Computed values

[HSE06] YbB12 (Fm-3m): volume = 8.0 Å3/atom [expt.: volume = 7.99 Å³/atom (293 K, diffraction)]